Within r²SCAN, InScAl₂N₄ (P3m1, no. 156) (remark: without LO-TO splitting) is found to have a highest optical phonon frequency at Γ of 773 cm-1.

WMoS₂Se₂ (P6̄m2, no. 187) was studied in PBE+D3(BJ) (remark: without LO-TO splitting), where its highest optical phonon frequency at Γ equals 424 cm-1.

FePdNi₂ (P4/mmm, no. 123) was studied in EAM (force field) (remark: without LO-TO splitting), where its highest optical phonon frequency at Γ equals 269 cm-1.

Within MACE-MPA-0 (machine-learned potential), Mg₃CdO₄ (Cm, no. 8) (remark: without LO-TO splitting) is found to have a highest optical phonon frequency at Γ of 588 cm-1.

wurtzite AlAs was studied in DFT-LDA (remark: without LO-TO splitting), where its highest optical phonon frequency at Γ equals 363 cm-1. Experimentally, AlAs (zinc blende, F-43m) has a highest zone-centre phonon of 363 cm⁻¹ (Raman).

Within GGA-PBE, Ni₂HgSi (P4/mmm, no. 123) (at 4 GPa) (remark: without LO-TO splitting) is found to have a highest optical phonon frequency at Γ of 324 cm-1.

α-Sn (Fd3̄m, no. 227) (+1.6% uniaxial strain along [001], other dimensions held) was studied in PET-OMAD-S (machine-learned potential) (remark: without LO-TO splitting), where its highest optical phonon frequency at Γ equals 180 cm-1. Experimentally, Sn (diamond cubic (alpha-Sn), Fd-3m) has a highest zone-centre phonon of 198 cm⁻¹ (film, 300 K, Raman spectroscopy).

A 2D slab of MoSTe (+1.5% biaxial strain in its plane) was studied in DFT-LDA (remark: without LO-TO splitting), where its highest optical phonon frequency at Γ equals 412 cm-1.